{"formula": "Ru₆Ir", "sg": "#164", "case": "(101̄0) biaxial strain, ε = -0.8%", "xc": "GGA-PBEsol", "cell volume per atom [Å3/atom]": 13}
{"formula": "B1 CdTe", "expt.": "CdTe (F-43m): volume = 34.01 Å³/atom (diffraction)", "xc": "r²SCAN", "cell volume per atom [Å3/atom]": 28}
{"formula": "Na2TaNbO6", "sg": "Fm-3m", "case": "+2% uniaxial strain along [110]", "xc": "GGA-PBEsol", "me* [mₑ]": 0.40}
{"formula": "In₂Ga₂S₃Te", "case": "freestanding sheet", "xc": "GGA-PBE", "E_vac − E_VBM [eV]": 5.6}
{"formula": "Ge₇Si₅", "sg": "#156", "case": "(101̄0) biaxial strain, ε = -1.5%", "xc": "GFN1-xTB (tight binding)", "cell volume per atom [Å3/atom]": 23}
{"formula": "HfTaVC₂", "sg": "#160", "xc": "PET-OMat-S (machine-learned potential)", "bulk modulus K [GPa]": 217}
{"formula": "HgTiNSb", "sg": "P3m1", "case": "at 6 GPa", "xc": "CHGNet 0.3.0 (machine-learned potential)", "cell volume per atom [Å3/atom]": 22}
{"formula": "cubic Laves phase ZrIr₂", "xc": "GGA-PBE", "lowest zone-centre optic mode frequency (negative when imaginary) [1/cm]": -80.66}
{"formula": "Fe₂Co₇Ni", "sg": "#156", "case": "(0001) biaxial strain, ε = +4.5%", "xc": "SevenNet-l3i5 (machine-learned potential)", "energy difference ΔE with respect to the unstrained lattice [meV atom⁻¹]": 45.41, "average in-plane stress (tensile positive) [GPa]": 11.26}
{"formula": "Y₂InN₃", "sg": "#164", "xc": "PET-MAD-S 1.6 (machine-learned potential)", "cell volume per atom [Å3/atom]": 14}
{"formula": "NaCsClI", "sg": "#123", "xc": "GGA-PBE", "cell volume per atom [Å3/atom]": 45}
{"formula": "ordered Cd₀.₅Zn₀.₅S", "sg": "#8", "case": "shear strain of +5.4% between the [100] and [010] directions", "xc": "GGA-PBE", "me* [mₑ]": 0.15}
{"formula": "VMo₂N₃", "sg": "#164", "xc": "SevenNet-0 (machine-learned potential)", "lowest zone-centre optic mode frequency (negative when imaginary) [1/cm]": 69.56}
{"formula": "ZrRe₂O₈", "sg": "#164", "xc": "GGA-PBE", "remark": "doubtful: it includes the strain energy of another functional's geometry", "E_form [eV atom⁻¹]": -2.0}
{"formula": "TaVS₅", "sg": "#12", "xc": "GGA-PBE", "average distance from the S site to its first coordination shell [Å]": 2.276}
{"formula": "Mo", "expt.": "volume = 15.58 Å³/atom (diffraction)", "xc": "r2SCAN+rVV10", "cell volume per atom [Å3/atom]": 16}